First-principles data

formula & space group & case & theory & remark & result & measured \\
\hline
L12 FePt$_3$ & - & substitutional ruthenium on the iron site, 12.5% Ru doping & GGA-PBEsol & not the ground state; doubtful & cell parameter a 3.857 Å; average distance from the dopant site to its 12 nearest neighbors 2.740 Å; ΔV$_{atom}$/V$_{atom}$ 0.281 % & - \\
Cu3Au-type CdPt$_3$ & - & substitutional arsenic on the cadmium site, 1 of 8 replaced & GGA-PBEsol & - & ΔE$_{sub}$ 0.18 eV & - \\
Ga$_4$SeS$_3$ & Imm2, #44 & neutral sulfur-on-selenium antisite, 32-atom supercell, elemental reference states & PBE+D3 & doubtful: it includes the strain energy of another functional's geometry & defect formation enthalpy ΔH$_f$ -0.32 eV & - \\
Cd$_2$SeTe (11$\bar{2}$0) & R3m, #160 & 8.9 Å thick layer & GGA-PBEsol & - & electron affinity 4.16 eV & - \\
Sc$_{2}$In$_{2}$AlGaN$_{6}$ & Pmm2 & Sn$_{In}$ defect (site 2 of 2), 1 of 4 replaced & GGA-PBE & - & cell parameter a 3.155 Å; b lattice parameter 4.571 Å; lattice constant c 9.515 Å; average distance from the dopant site to its 6 nearest neighbors 2.307 Å; ΔV$_{atom}$/V$_{atom}$ 1.067 % & - \\
Sn-Al compound SnAl$_2$ & P6$_2$22, #180 & (11$\bar{2}$0) facet, 11.2 Å thick layer & PBE+D3(BJ) & doubtful & density of states N(E) averaged over approximately E$_F$ ± 0.2 eV 0.425 states/eV per atom & - \\
FeCo2Ni3 & P4mm & - & GGA-PBEsol & - & V/N 10.5 Å³ per atom & - \\
lithium iron cobalt phosphide (Li$_2$FeCoP$_2$) & P$\bar{4}$m2, #115 & substitutional sodium on the lithium site, 1 of 8 replaced & LDA & - & density of states N(E) averaged over approximately E$_F$ ± 0.4 eV 0.334 states/eV per atom & - \\
cadmium zinc indium oxide (CdZn$_2$In$_2$O$_6$) & R3m, #160 & - & GGA-PBEsol & - & B$_0$ 139 GPa & - \\
rock salt CaTe (110) & Fm$\bar{3}$m, #225 & 6.7 Å thick layer & revPBE & - & electron affinity 2.76 eV & CaTe (Fm-3m): electron affinity 3.53 eV (temperature dependence of conductivity and thermionic emission) \\
fcc Ba (111) & - & 10.7 Å thick layer & GGA-PBEsol & - & electron work function 2.42 eV & Ba (bcc, Im-3m): work function 2.5 eV (photoelectric) \\
GaInAsSb & Pm, #6 & neutral antimony vacancy (next to 1 Ga and 3 In), 32-atom supercell, elemental reference states & GGA-PBEsol & doubtful: it includes the strain energy of another functional's geometry & defect formation enthalpy ΔH$_f$ 1.85 eV & - \\